Formula; Symmetry; Case; Functional; Remark; Result; measured
IrAuIn2; No. 47; -; DFT (PBEsol); -; "Drude plasma energy (along c) 7.310 eV; resistivity times mean free path, ρλ (mean over directions) 11.32 10⁻¹⁶ Ω m²; resistivity times mean free path, ρλ (in the basal plane) 13.42 10⁻¹⁶ Ω m²; resistivity times mean free path, ρλ (along c) 8.624 10⁻¹⁶ Ω m²; Poisson's ratio (Hill average) 0.442; longitudinal speed of sound in a polycrystal 3.379 km/s"; -
Zr4PtZn; No. 65; -; WC; doubtful: it includes the strain energy of another functional's geometry; energy of formation -0.44 eV per atom; -
CaGa2SiN4; I-42m; -; DFT (r2SCAN); -; static permittivity 11.2; -
MgZn2SSe2; No. 119; (100) biaxial strain, ε = +2%; DFT (PBEsol); without LO-TO splitting; top optical phonon 331 cm⁻¹; -
Ga4AlNSb4; R3m; -; OFR2; doubtful: it includes the strain energy of another functional's geometry; energy of formation 0.02 eV per atom; -
Zr3Ti3Sn2P; No. 189; -; hybrid DFT (HSE06); -; energy of formation -0.86 eV per atom; -
TaNi2; I4/mmm; -; DFT (PBEsol); -; volume 12.8 Å³ per atom; volume 13.11 Å³/atom (diffraction)
MgCoGa; No. 107; keeping the MgRuGa lattice; DFT (PBEsol); without LO-TO splitting; top optical phonon 302 cm⁻¹; -
Cu2HgSnS4; I-42m; -2.4% uniaxial strain along [100], other dimensions held; TPSSh; -; calculated smallest direct gap 0.461 eV; unstrained Cu2HgSnS4 (I-42m): band gap 0.9 eV (powder, diffuse reflectance)
YMoGe; P4/nmm; -; DFT (LDA); -; "density of states within about 0.2 eV of the Fermi level 0.867 states/eV per atom; largest spin moment on one atom 0.000 μB"; -
Sc3CoPt2; No. 123; -; BLYP; -; volume 17.9 Å³ per atom; -
Hf3NbCN3; No. 47; -; hybrid DFT (HSE06); -; elastic Debye temperature 558.9 K; -